compound, space group, case, measured, theory, remark, result
AgSe, F-43m, "(110)-oriented surface, 10.5 Å film", -, PBE, -, density of electronic states g(E) within roughly 0.2 eV on either side of the Fermi level 0.957 states/eV per atom
ferroelectric sodium nitrite, -, "(010)-oriented surface, 11.0 Å film", -, r2SCAN, -, E_vac − E_VBM 6.60 eV
niccolite (nickel arsenide), -, "(10-10)-oriented surface, 9.5 Å film", -, PET-OMAD-S (machine-learned potential), -, surface energy γ 0.92 J m-2
HfGeO4 (hafnium germanate), C2/c, "neutral germanium vacancy, 24-atom cell", -, r2SCAN, -, calculated largest spacing between adjacent energy levels near the Fermi level 3.263 eV; calculated E_LUMO − E_HOMO 1.253 eV
Ga2AlN2P, Cm, "arsenic incorporated on the phosphorus sublattice (site 1 of 2), 1 in 6", -, SCAN, -, calculated E_LUMO − E_HOMO 0.000 eV
TiMo3C2N2, P3m1, -, -, AM05, doubtful: it includes the strain energy of another functional's geometry, mixing energy relative to TiMo3N4 and TiMo3C4 in the P-6m2 structure -46.78 meV/atom
zinc-blende ZnS, -, "(110)-oriented surface, 3.8 Å film", "ionisation energy 7.5 eV ((110) face, photoemission)", HSE06, -, E_vac − E_VBM 6.76 eV
Ag2O (silver oxide), -, "(111) film, about 11 Å thick, with S for the outermost O", -, HSE06+D3(BJ), -, calculated min. direct gap 1.755 eV
In3GaTe4, P-1, "Si substituting for In (site 1 of 2), 1 in 12", -, r2SCAN, -, a-axis lattice constant 4.339 angstrom; unit cell dimension b 7.508 angstrom; lattice parameter c 7.494 angstrom; average bond length at the dopant site (6 nearest neighbors) 2.978 angstrom; atomic volume change ΔΩ/Ω0 -1.023 %
GeSi2N4, Pm, "sulfur incorporated on the nitrogen sublattice (site 5 of 8), 12.5% S", -, optB88-vdW, -, calculated largest spacing between adjacent energy levels near the Fermi level 2.296 eV; calculated E_LUMO − E_HOMO 0.000 eV
3R-NbS2, R3m, "sheet, 1 layer", -, MACE-MPA-0 (machine-learned potential), doubtful: it includes the strain energy of another functional's geometry, heat of formation -1.02 eV per atom
2H-molybdenum disulfide, P63/mmc, "neutral native molybdenum interstitial, 24-atom cell", -, rev-vdW-DF2, -, largest displacement magnitude among host-lattice atoms 0.954 angstrom
3C-silicon carbide, -, "(110)-oriented surface, 10.8 Å film, hydrogen-capped", -, HSE06@PBE, -, CBM depth below vacuum 2.94 eV
TiMoTe4, C2/m, -, -, LDA, -, calculated energy band gap 0.00 eV
SnSi2O6, C2, -, -, vdW-DF, -, heat of formation -2.22 eV per atom
Cs2AgAlCl6, Fm-3m, -, -, B3LYP, -, calculated largest spacing between adjacent energy levels near the Fermi level 4.079 eV; calculated E_LUMO − E_HOMO 4.079 eV